Q: What does PBEsol give for LaCu2 (P6/mmm, no. 191) (ε_[0001] = +0.8%, uniaxial)?
A: The phonon-limited basal-plane resistivity at 300 K is 15.21 μΩ cm, the phonon contribution to the c-axis resistivity at 300 K is 26.21 μΩ cm, the electron-phonon coupling parameter is 0.412 and the mean free path le of conduction electrons at 300 K is 6.608 nm.

Task: estimate the PBEsol result for 211 MAX phase Ti2AlC.
Answer: phonon-limited basal-plane resistivity at 300 K 8.457 μΩ cm, phonon contribution to the c-axis resistivity at 300 K 33.58 μΩ cm, electron-phonon coupling parameter 0.153 and mean free path le of conduction electrons at 300 K 15.86 nm
Experimentally, Ti2AlC (P63/mmc) has a resistivity of 40 μΩ cm (ceramic) and a resistivity of 39 μΩ cm (300 K).

Task: estimate the PBEsol result for hcp titanium (biaxial ε∥ = -1.5%, (0001) plane).
Answer: phonon-limited basal-plane resistivity at 300 K 46.71 μΩ cm, phonon contribution to the c-axis resistivity at 300 K 41.42 μΩ cm, electron-phonon coupling parameter 0.537 and mean free path le of conduction electrons at 300 K 2.908 nm
In the lab, unstrained Ti (P63/mmc) shows a resistivity of 48 μΩ cm (single crystal, along c, 273 K) and an electron–phonon coupling constant of 0.38 (empirical, from tunnelling, Tc and specific heat). In the lab, unstrained Ti (α, hexagonal close-packed, P63/mmc) shows a resistivity of 45.35 μΩ cm (single crystal, in the basal plane, 298 K).

Task: estimate the r2SCAN result for TaHfC2 (P4/mmm) (on the lattice of TaNbC2).
Answer: phonon-limited basal-plane resistivity at 300 K 14.81 μΩ cm, phonon contribution to the c-axis resistivity at 300 K 11.61 μΩ cm, electron-phonon coupling parameter 0.561 and mean free path le of conduction electrons at 300 K 7.609 nm

Q: What does PBEsol give for ZrWTi2Ge4 (I-4m2) (remark: doubtful)?
A: The phonon-limited basal-plane resistivity at 300 K is 147.2 μΩ cm, the phonon contribution to the c-axis resistivity at 300 K is 215.8 μΩ cm, the electron-phonon coupling parameter is 1.292 and the mean free path le of conduction electrons at 300 K is 1.418 nm.

Task: estimate the PBEsol result for Ag (Fm-3m) (-0.75% biaxial strain in the (001) plane).
Answer: phonon-limited basal-plane resistivity at 300 K 1.626 μΩ cm, phonon contribution to the c-axis resistivity at 300 K 1.630 μΩ cm, electron-phonon coupling parameter 0.121 and mean free path le of conduction electrons at 300 K 52.93 nm
As measured, unstrained Ag (Fm-3m) has a resistivity of 1.59 μΩ cm (DC) and an electron–phonon coupling constant of 0.11 (tunnelling). As measured, unstrained Ag (fcc, Fm-3m) has a resistivity of 1.62 μΩ cm (293 K).

Q: What does PBEsol give for LaRhSi3 (I4mm, no. 107) (at the lattice parameters of LaRhGe3)?
A: The phonon-limited basal-plane resistivity at 300 K is 36.41 μΩ cm, the phonon contribution to the c-axis resistivity at 300 K is 38.88 μΩ cm, the electron-phonon coupling parameter is 0.521 and the mean free path le of conduction electrons at 300 K is 5.560 nm.
In experiments on unstrained LaRhSi3 (BaNiSn3 type, I4mm), the electron–phonon coupling constant is 0.5 (by McMillan's formula).

Q: What does r2SCAN give for TaVN (P3m1, no. 156) (at the lattice parameters of TaVC)?
A: The phonon-limited basal-plane resistivity at 300 K is 22.38 μΩ cm, the phonon contribution to the c-axis resistivity at 300 K is 18.13 μΩ cm, the electron-phonon coupling parameter is 0.484 and the mean free path le of conduction electrons at 300 K is 4.963 nm.

Q: What does PBEsol give for NiAl (nickel monoaluminide) (P-6m2, no. 187)?
A: The phonon-limited basal-plane resistivity at 300 K is 7.459 μΩ cm, the phonon contribution to the c-axis resistivity at 300 K is 2.771 μΩ cm, the electron-phonon coupling parameter is 0.166 and the mean free path le of conduction electrons at 300 K is 21.87 nm.
In the lab, NiAl (Pm-3m) shows a resistivity of 9.3 μΩ cm (300 K). In the lab, NiAl (cubic, Pm-3m) shows a resistivity of 22 μΩ cm.

Q: What does PBEsol give for Ti2ZrC3 (I4/mmm, no. 139) (at the lattice parameters of Ti2VC3)?
A: The phonon-limited basal-plane resistivity at 300 K is 10.34 μΩ cm, the phonon contribution to the c-axis resistivity at 300 K is 9.565 μΩ cm, the electron-phonon coupling parameter is 0.151 and the mean free path le of conduction electrons at 300 K is 31.58 nm.

Task: estimate the r2SCAN result for AlB2-type scandium diboride.
Answer: phonon-limited basal-plane resistivity at 300 K 8.488 μΩ cm, phonon contribution to the c-axis resistivity at 300 K 9.381 μΩ cm, electron-phonon coupling parameter 0.320 and mean free path le of conduction electrons at 300 K 13.45 nm
Measurements on it find a resistivity of 55 μΩ cm and a resistivity of 55 μΩ cm (293 K, approximate, read from a figure).